GaP, (11-20)-oriented slab, thickness of about 8 Å, with substitution of the outermost P by As by DFT (PBE) → conduction band minimum below the vacuum level 3.71 eV
IrPt2PdSi4 (Pm, no. 6), neutral Si vacancy (site 3 of 4), +2% biaxial epitaxial strain on (001) (ordered-phase indexing), 32-atom simulation cell by DFT (PBE) → average DOS within approximately ±0.4 eV of the Fermi level 0.305 states/eV per atom
NiPt3GeSi3 (Pm, no. 6) by DFT (PBEsol) (remark: doubtful: it includes the strain energy of another functional's geometry) → energy of mixing ΔE_mix (reference states: Ni4GeSi3 and Pt4GeSi3, both in space group Pm) 2.884 meV atom⁻¹
AuAg (R-3m), (11-20) surface, 8.8 Å film by revPBE (remark: doubtful: it includes the strain energy of another functional's geometry) → surface energy γ 0.71 J/m2
CsCl-type RbI(1 1 0) surface, t_film = 9.2 Å by HSE06 hybrid DFT → calculated E_gap 4.10 eV; vs experiment: bulk RbI (rocksalt, Fm-3m): band gap 6.1 eV
calcite-type InBO3 (R-3c), N substituting for O, 1 in 24 by DFT (PBEsol) → total magnetization of the cell 1 μ_B, largest on-site spin moment 0.410 μ_B
Cu2SiO4 (I4_1/amd, no. 141) by SevenNet-0 (machine-learned potential) → formation energy from the elements -1.44 eV atom⁻¹
CdS (P6_3mc, no. 186), substitutional Cl on the S site (site 2 of 4), sublattice concentration 1/24 by SevenNet-0 (machine-learned potential) → substitution energy -0.61 eV
Ga5AlSb6 (P1), In substituting for Ga (site 5 of 5), 1 in 10 by DFT (PBE) → a 4.423 angstrom, b-axis lattice constant 7.675 angstrom, unit-cell edge length c 11.69 angstrom, mean dopant-site bond length (CN = 4) 2.819 angstrom, change in average atomic volume 1.679 %
ordered YSc0.5In0.5GaN3 (Cm, no. 8) by r2SCAN meta-GGA → volume per atom 12.3 Å3/atom
BaAg2SnSe4(0 0 1) surface (I222, no. 23), t_film = 12.9 Å by DFT (PBEsol) → IP 4.88 eV
m-ZrO2 by rigid-ion Morse (force field) → volume per atom 11.8 Å3/atom; vs experiment: volume 11.73 Å³/atom (298 K, diffraction)